First-principles data

hcp Pd
functional: DFT-PBEsol
elastic tensor component C33: 305.4 GPa
elastic tensor component C44: 33.43 GPa
Poisson's ratio (Voigt–Reuss–Hill average): 0.397
longitudinal sound velocity vl (polycrystalline): 4.689 km s⁻¹
shear sound speed (polycrystalline): 1.935 km s⁻¹
Debye temperature derived from elastic moduli: 266.4 K
experiment: Pd (Fm-3m): Poisson's ratio = 0.38, longitudinal speed of sound = 4.68 km/s, transverse speed of sound = 1932 m/s (polycrystal, 293 K), Debye temperature = 274 K (low-temperature value)

Al3InSe4 (Pm-3m), +0.8% uniaxial strain along [110]
functional: hybrid DFT (HSE06)
strain energy Es: 0.184 meV per atom
uniaxial stress (tension positive): 0.442 GPa

LaAuO2 (R-3m), +1.5% biaxial strain in the (0001) plane, other dimensions held
functional: hybrid DFT (HSE06)
lowest optical phonon frequency at Γ (imaginary shown as negative): 80.84 1/cm

CaLa2GeN (P4/mmm)
functional: hybrid DFT (HSE06)
elastic tensor component C33: 129.6 GPa
elastic tensor component C44: 49.23 GPa
Poisson's ratio (Voigt–Reuss–Hill average): 0.225
longitudinal sound velocity vl (polycrystalline): 5.006 km s⁻¹
shear sound speed (polycrystalline): 2.981 km s⁻¹
Debye temperature derived from elastic moduli: 339.4 K

SnGe5N8 (F-43m)
functional: DFT (r2SCAN)
lowest optical phonon frequency at Γ (imaginary shown as negative): 154.5 1/cm
orientation-averaged phonon thermal conductivity at 300 K: 31.90 W/m·K
mean κ_lat of the monoisotopic crystal at T = 300 K: 33.56 W/m·K

TaMoS3Te (P3m1), (0001) plane strained biaxially by -2%
functional: OFR2
DOS within ~0.2 eV of EF: 0.472 states/eV per atom
spin polarization P close to the Fermi level: -51.73 %
largest local spin magnetic moment μ_spin: 0.385 μB

MoWSe2Te2 (P-6m2)
functional: r2SCAN+rVV10
remark: without LO-TO splitting
ω_max(Γ): 297 1/cm

RbMgSbBr6 (P312)
functional: r2SCAN+D3(BJ)-ATM
remark: doubtful
reciprocal of the direction-averaged inverse hole effective mass: 7.863 m₀

NaGaO2 (R-3m), ε_biax = +3% in the (0001) plane, all other strains zero
functional: DFT (r2SCAN)
remark: without LO-TO splitting
ω_max(Γ): 544 1/cm

ZnMoN2 (P6_3mc), (10-10) plane strained biaxially by +3%
functional: DFT-PBEsol
DOS within ~0.2 eV of EF: 0.057 states/eV per atom
strain energy Es: 31.59 meV per atom
direction-averaged in-plane stress σip (positive for tension): 15.29 GPa

SrCa3O4 (Pm-3m)
functional: DFT (r2SCAN)
maximum zone-centre vibrational frequency of the computational cell: 405.8 1/cm
ΔE_mix vs. Fm-3m SrO and Fm-3m CaO: 44.59 meV per atom

Na2RhO2F (P-3m1)
functional: DFT-PBEsol
effective mass of electrons: 1.37 m₀

Sr2HFCl2 (P-4m2)
functional: HSE12
calculated band gap: 5.98 eV

BeZn4SeTe4 (Imm2), (100) plane strained biaxially by +1.5%
functional: DFT-PBEsol
remark: doubtful
⟨ε∞⟩: 8.509
mean long-wavelength refractive index: 2.917

Sn3GeO8 (P-4m2)
functional: GW (G0W0@r2SCAN)
calculated minimum direct energy gap: 3.791 eV

LaYInAl (F-43m)
functional: DFT (LDA)
calculated band gap: 0.00 eV

Na2PdPtP2S8 (Fmmm)
functional: MACE-MPA-0 (machine-learned potential)
compression modulus: 27 GPa

SnZrSiGeO7 (P1)
functional: HSE03
effective mass of electrons: 1.41 m₀

In2Al5As4Bi3 (R3m), +0.8% uniaxial strain parallel to [1-100]
functional: MACE-MPA-0 (machine-learned potential)
strain energy Es: 0.248 meV per atom
uniaxial stress (tension positive): 0.346 GPa

MgCd4Se5 (I-4)
functional: DD-r2SCANH
calculated band gap: 2.36 eV

CaScCu2Al2 (P-3m1)
functional: vdW-DF3-opt2
DOS within ~0.2 eV of EF: 0.492 states/eV per atom

BaAl2S4 (I422)
functional: HISS
lowest optical phonon frequency at Γ (imaginary shown as negative): 49.57 1/cm

CuAlS2 (P6_3/mmc), +2.4% uniaxial strain parallel to [11-20]
functional: DFT (LDA)
V/N: 18.0 Å3/atom
experiment: unstrained CuAlS2 (I-42d): volume = 18.57 Å³/atom (diffraction)

Ti3RuCN3 (Pmm2)
functional: DFT (r2SCAN)
formation enthalpy: -1.23 eV atom⁻¹